Computed values

## O9ReW2 [P-3m1]
MACE-MPA-0 (machine-learned potential) results
remark: without LO-TO splitting
top optical phonon: 989 cm⁻¹

## AuFeOS [R3m], +1.2% (0001) biaxial strain
rev-vdW-DF2 results
lattice constant a: 2.899 Å
lattice constant c: 24.59 Å
density: 8.375 g/cm³
mean distance to the nearest neighbour: 2.251 Å
shortest distance from Fe to its first shell of neighbours: 1.933 Å
longest distance from Fe to its first shell of neighbours: 1.933 Å

## K2TaNbO6 [P4/mmm], at 10 GPa
GGA-PBE results
lattice constant a: 3.962 Å
lattice constant c: 7.923 Å
density: 5.983 g/cm³
mean distance to the nearest neighbour: 2.142 Å
shortest distance from K to its first shell of neighbours: 2.794 Å
longest distance from K to its first shell of neighbours: 2.809 Å

## Au2CuPt3Sn6 [P-3m1]
PET-OMat-S (machine-learned potential) results
remark: without LO-TO splitting
top optical phonon: 222 cm⁻¹

## ClCsFRb [P4mm], ε_[110] = +0.5%, uniaxial
GGA-PBE results
lattice constant a: 4.475 Å
lattice constant c: 7.137 Å
density: 3.170 g/cm³
mean distance to the nearest neighbour: 2.946 Å
shortest distance from Rb to its first shell of neighbours: 2.699 Å
longest distance from Rb to its first shell of neighbours: 2.699 Å

## Cd2HgMgSe4 [Pmm2]
GGA-PBEsol results
mean electron mass: 0.05 electron masses

## GeSi [Cm], ε_[010] = +2.4%, uniaxial
GGA-PBEsol results
volume: 22 Å³ per atom

## GaInSeTe [R3m]
PET-OMAD-S+D3(BJ) (machine-learned potential) results
volume: 28 Å³ per atom

## HfO6SnZr [P3m1]
r2SCAN+rVV10 results
hole mass (harmonic mean over directions): 0.979 m_e

## Ge7Sn [Pmm2], -1.6% (001) biaxial strain
GGA-PBE results
calculated band gap: 0.0 eV
lab value: Ge7Sn (alloy, Fd-3m): band gap = 0.49 eV (film, 4 K, photoluminescence peak)

## C2SiV [P63mc]
GGA-PBEsol results
bulk modulus: 211 GPa

## Al3InN4 [I4/mmm]
SCAN results
calculated smallest direct gap: 3.949 eV

## Nb3W [P4/mmm], in the WMo3 lattice
PET-OMat-S (machine-learned potential) results
elastic constant C44: 35.34 GPa
Poisson's ratio (Hill average): 0.426
longitudinal speed of sound in a polycrystal: 5.584 km/s
transverse speed of sound in a polycrystal: 2.004 km/s
elastic Debye temperature: 269.7 K

## BaPbZr2O6 [Pmm2], +3% biaxial strain in the (100) plane, other dimensions held
r²SCAN results
remark: doubtful
hole mass (harmonic mean over directions): 1.843 m_e

## SnSi4 [Cm], +2.4% biaxial strain in the (001) plane
GGA-PBEsol results
energy relative to the unstrained cell: 13.24 meV/atom
mean in-plane stress, positive in tension: 3.794 GPa

## BrCs2I [P4/mmm]
RPBE results
shear modulus (Hill average): 2.51 GPa
Young's modulus (Hill average): 6.77 GPa
elastic constant C11: 19.20 GPa
elastic constant C12: 1.48 GPa
elastic constant C13: 1.68 GPa

## CaCdGeP2 [P63mc], ε_[11-20] = +2%, uniaxial
r²SCAN results
volume: 24 Å³ per atom

## Al10Ni3PtRh [Pm]
r²SCAN results
volume: 16 Å³ per atom

## AuCu7O4 [P2/m]
GGA-PBE results
volume: 14 Å³ per atom

## SbScTe3 [P3m1]
PET-OMAD-S+D3(BJ) (machine-learned potential) results
elastic constant C11: 42.18 GPa
elastic constant C12: 18.25 GPa
elastic constant C13: 23.80 GPa
elastic constant C33: 64.93 GPa
elastic constant C44: -30.18 GPa

## Co3Fe5 [C2/m], +2.4% (001) biaxial strain
GGA-PBEsol results
remark: doubtful
energy relative to the unstrained cell: 14.60 meV/atom

## AuCsSe [Cmcm], +2.25% (001) biaxial strain
GGA-PBEsol results
longest distance from Se to its first shell of neighbours: 2.423 Å
strain normal to the (001) plane: -1.572 %

## W5MoN6 [P3m1], +1.12% shear strain between [0001] and [1-100]
PET-OMAD-S (machine-learned potential) results
energy relative to the unstrained cell: 0.267 meV/atom
shear stress: 0.782 GPa

## BaHf2O6Pb [P4/mmm]
GGA-PBEsol results
remark: without LO-TO splitting
top optical phonon: 801 cm⁻¹